ZrCrSb in Pnma | r2SCAN | distance from chromium to the furthest atom in its first coordination sphere: 3.334 Å
H2TeNF5 in P2_1 | evGW@r²SCAN | calculated E_gap: 8.1 eV
NbAs2 in Pa-3 | r2SCAN | mean density of states in a window of roughly ±0.4 eV centred on EF: 1.229 states/eV per atom | relative energy vs. the C2/m polymorph: 697.0 meV/atom
Pt2PdMn3 in P3m1, in the ferromagnetic phase | r2SCAN | magnetic moment per atom: 2.1 μB/atom
trüstedtite (Ni3Se4), +1.5% (001) biaxial strain | PET-OMat-S (machine-learned potential) | total energy per atom referenced to zero strain: 2.692 meV/atom | average of the two in-plane principal stresses (tension taken as positive): 1.633 GPa
Lu9Al3SO2 in P-3m1 | HSE06 | calculated E_gap: 0.0 eV
LaTaN2O in Fmmm, +0.75% biaxial strain in the (001) plane | PBE0 | calculated Eg (direct): 2.275 eV [lab value: unstrained LaTaN2O (alloy, Imma): band gap 2.0 eV (optical measurement)]
EuAgSF in P4/nmm | PBEsol | magnetic moment per atom: 1.7 μB/atom
C4H3N3 in Pc, at 1.5 GPa | PET-OMat-S+D3(BJ) (machine-learned potential) | V/N: 10 Å³/atom [lab value: C4H3N3 (Pc) at ambient pressure: volume 10.74 Å³/atom (158 K, diffraction)]
La2Au6Zn in P-3m1 | PET-MAD-S 1.6 (machine-learned potential) | bulk modulus: 93 GPa
Cs2UO2Cl4 in C2/m, +1.5% (010) biaxial strain | M05 | calculated E_gap: 5.0 eV
K2AlF6 in P-3m1, under 15 GPa pressure | OFR2 | V/N: 11 Å³/atom
NaCaAs in F-43m | LDA | E_f: -0.9 eV/atom
Sr6ZnAl in Pmmm | r2SCAN | V/N: 43 Å³/atom
V2CoIrSi2 in P-4m2, uniaxial strain ∥ [110]: -2% | B1WC | calculated E_gap: 1.0 eV
Cr4ZrSe8 in P-3m1, +2.25% biaxial strain in the (0001) plane, other dimensions held | SevenNet-0 (machine-learned potential) | total energy per atom referenced to zero strain: 7.889 meV/atom | average of the two in-plane principal stresses (tension taken as positive): 2.532 GPa